First-principles data

Crystal	Symmetry	Case	Theory	Remark	Result	experiment
MoSTe	No. 156	-	DFT-PBE	doubtful: it includes the strain energy of another functional's geometry	formation enthalpy -0.46 eV atom⁻¹	-
Sr2Bi2O4BrCl	Amm2	-2.25% biaxial strain in the (001) plane	DFT-PBE	-	cell volume per atom 21.0 Å³/atom	-
Bi2Sb2Te3Se3	-	sheet, +1.6% biaxial strain in its plane	HSE06@PBE	-	calculated smallest valence-to-conduction band gap at the same k-point 1.101 eV	-
hcp Ag	P63/mmc	-	DFT-PBEsol	-	cell volume per atom 16.7 Å³/atom	volume 17.81 Å³/atom (diffraction)
GdZnPO	No. 166	+1% uniaxial strain along [1-100], other dimensions held	DFT-PBE	-	maximum atom-resolved spin moment 6.877 μB	-
TiMoC	No. 156	-	DFT-r2SCAN	-	formation enthalpy -0.55 eV atom⁻¹	-
VNbO$_4$	No. 65	at 8 GPa	DFT-PBE	-	average DOS within approximately ±0.2 eV of the Fermi level 0.546 states/eV per atom; spin polarisation in the vicinity of the Fermi level 81.97 %; maximum atom-resolved spin moment 1.431 μB	-
ordered Ga$_{0.625}$Al$_{0.375}$Se	No. 156	+3% biaxial strain in the (0001) plane	HSE06@PBE	-	calculated energy gap 1.24 eV	-
LaAgBiSb	No. 129	-	MACE-MPA-0 (machine-learned potential)	-	bulk elastic modulus 60 GPa	-
CdI2-type CoI$_2$	-	-	r2SCAN+rVV10	not the ground state	maximum atom-resolved spin moment 2.519 μB	-
Ta$_2$WMo$_2$	No. 12	+1% biaxial strain in the (001) plane	DFT-PBEsol	-	calculated energy gap 0.00 eV	-
C$_2$Si	No. 156	-3.6% biaxial strain in the (0001) plane	DFT-PBE	-	out-of-plane strain normal to (0001) 0.782 %	-
MoSeTe	No. 59	-	DFT (LDA)	doubtful	electron effective mass 0.76 m₀	-
Al2AsSb	P3m1	-	HSE06@PBE	-	calculated energy gap 1.07 eV	-
Pd$_3$CuSn$_2$	No. 71	-	DFT-PBE	-	lowest zone-centre optic mode frequency (negative when imaginary) 58.03 cm^-1	-
ordered In$_{0.5}$Al$_{0.5}$Bi	No. 115	+2.4% biaxial strain in the (001) plane	DFT-PBE	-	out-of-plane strain normal to (001) -2.622 %	-
Hf2S2TeSe	P3m1	-	DFT-r2SCAN	doubtful: it includes the strain energy of another functional's geometry	formation enthalpy -1.52 eV atom⁻¹	-
ordered W$_{0.5}$Mo$_{0.5}$Te$_2$	-	sheet	PBE0@PBE	-	calculated energy gap 2.36 eV	-
fluorite-type CoSi$_2$	No. 225	+2% uniaxial strain along [111]	DFT (LDA)	-	lowest zone-centre optic mode frequency (negative when imaginary) 331.7 cm^-1	-
HfSnO$_4$	No. 65	-0.5% uniaxial strain along [010]	DFT-PBE	-	cell volume per atom 12.6 Å³/atom	-
antiperovskite Sc$_3$InN	-	-	WC	-	formation enthalpy -1.24 eV atom⁻¹	-
α-cristobalite-like CO2	P41212	-	DFT-PBE	-	cell volume per atom 7.8 Å³/atom	CO2 (Pa-3): volume 14.82 Å³/atom (150 K, diffraction)
ordered Cd$_{0.5}$Zn$_{0.5}$O	No. 166	-	LAK	doubtful: it includes the strain energy of another functional's geometry	energy relative to the Pmc21 phase 96.27 meV atom⁻¹	-
PbGe	No. 216	-	DFT-r2SCAN	-	ρ 7.283 g/cm3; mean NN distance 2.747 Å; a-axis length 6.343 Å; mean distance d$_{avg}$ of the 4 nearest atoms from the Pb site 2.747 Å	-